Simulation summary

Task: estimate the r2SCAN meta-GGA result for RbScTe₂ (space group R-3m).
Answer: crystal density 4.67 g/cm³ and cohesive energy Ec 3.80 eV per atom

Task: estimate the DFT (PBE) result for KBCl₄ (space group P6₃).
Answer: formation energy per atom -1.36 eV per atom

Q: What does r²SCAN+rVV10 give for K₄Au(N₃)₂Cl (space group P-3m1)?
A: The cell volume per atom is 24.2 Å3/atom.

Q: What does r2SCAN meta-GGA give for Ca₂YbRuO₆ (space group P2₁/c)?
A: The formation energy per atom is -2.64 eV per atom.

Q: What does r2SCAN meta-GGA give for LiRhAl₂ (space group Fm-3m)?
A: The formation energy per atom is -0.74 eV per atom.

Q: What does r²SCAN+rVV10 give for CaIn₂S₄ (space group Imma)?
A: The formation energy per atom is -1.21 eV per atom.

Q: What does r2SCAN meta-GGA give for Mg₅Ni₂Co₃O₉ (space group Pmm2)?
A: The cell volume per atom is 9.3 Å3/atom.

Task: estimate the r²SCAN+U result for CoMnO₂ (space group P-4m2).
Answer: calculated direct gap Eg^dir 1.29 eV

Task: estimate the r2SCAN meta-GGA result for GdAuAl₃ (space group P4/nmm).
Answer: crystal density 7.34 g/cm³, energy relative to the most stable decomposition products 26 meV per atom, cohesive energy Ec 4.26 eV per atom and Fermi-level density of states 0.31 per eV per atom

Task: estimate the DFT (PBE) result for Li₃HS (space group P6₃/mmc).
Answer: net magnetization 0.00 μB/atom

Task: estimate the r²SCAN+U result for α-NiMoO4 (space group C2/m).
Answer: crystal density 4.92 g/cm³ and energy relative to the most stable decomposition products -61 meV per atom

Q: What does r2SCAN meta-GGA give for NaLi(BF4)2 (space group I-4)?
A: The crystal density is 2.77 g/cm³, the energy relative to the most stable decomposition products is 51 meV per atom and the cohesive energy Ec is 4.97 eV per atom.

Task: estimate the diffusion Monte Carlo on cohesion (with LDA's fixed nodes, against r²SCAN) result for β-B2O3 (space group Cmc21).
Answer: ΔE_coh (DMC − DFT) -0.01 eV per atom

Task: estimate the diffusion Monte Carlo on cohesion (with LDA's fixed nodes) result for body-centered cubic TeF₆.
Answer: E_coh (DMC) 3.01 eV per atom

Q: What does r2SCAN meta-GGA give for Li2MnReO6 (space group R3) (remark: the magnetic order is undecided)?
A: The largest atom-resolved magnetic moment is 3.82 Bohr magnetons, the volume magnetization μ0M is 0.12 T and the energy change from FM to the most stable non-FM ordering is -74.1 meV per magnetic atom.

Task: estimate the HSE06 hybrid DFT result for tetragonal NaAlH₄.
Answer: cell volume per atom 11.4 Å3/atom
As measured, it has a volume of 11.92 Å³/atom (diffraction).

Task: estimate the r²SCAN+rVV10 result for BiHgOBr2 (space group C2/m).
Answer: formation energy per atom -0.95 eV per atom

Task: estimate the DFT (PBE) result for AlSbO4 (space group P2/c).
Answer: formation energy per atom -2.02 eV per atom

Q: What does r²SCAN+rVV10 give for ordered ThSe₁.₅S₀.₅ (space group Pmn2₁)?
A: The compression modulus is 96 GPa.

Q: What does r²SCAN+U give for AlCr₂Ta₃O₁₂ (space group I4₁md)?
A: The calculated bandgap is 2.25 eV.

Q: What does r²SCAN+U give for Mn₃O₂F₂ (space group I4₁md)?
A: The largest atom-resolved magnetic moment is 4.09 Bohr magnetons, the volume magnetization μ0M is 0.00 T and the energy change from FM to the most stable non-FM ordering is -77 meV per magnetic atom.

Q: What does r²SCAN+U give for Tl₂NiCoCl₆ (space group Pmma)?
A: The crystal density is 5.31 g/cm³ and the energy relative to the most stable decomposition products is 35 meV per atom.

Q: What does r2SCAN meta-GGA give for wurtzite-stannite Cu₂MnSiS₄?
A: The cell volume per atom is 18.4 Å3/atom.

Task: estimate the r2SCAN meta-GGA result for Ta5Ge3C (space group P63/mcm).
Answer: cell volume per atom 15.1 Å3/atom